Simulation summary

In the lab, TiS2 (P-3m1) shows a bulk modulus of 45.9 GPa (by x-ray diffraction under pressure). According to PBE+D3(BJ), TiS2 (space group No. 164) (on the lattice of SnS2) has a bulk elastic modulus of 10 GPa.

At the DFT-PBEsol level, Fe2Co (space group No. 155) (-2.25% biaxial strain in the (0001) plane) shows a cell parameter a of 4.104 Å, a c-axis lattice parameter of 11.70 Å, a crystal density of 9.963 g cm⁻³, a mean distance to the closest neighbouring atom of 2.367 Å, a minimum distance from Fe to its nearest neighbors of 2.364 Å and a longest Fe–neighbour distance in the first coordination sphere of 2.383 Å.

According to DFT-PBE, PbAs2Sb2O9 (space group No. 139) (at 2.5 GPa) has a volume change of -2.543 %.

According to DFT-PBE, a nanosheet of W2Se3S (remark: doubtful) has an electron affinity χ of 3.8 eV.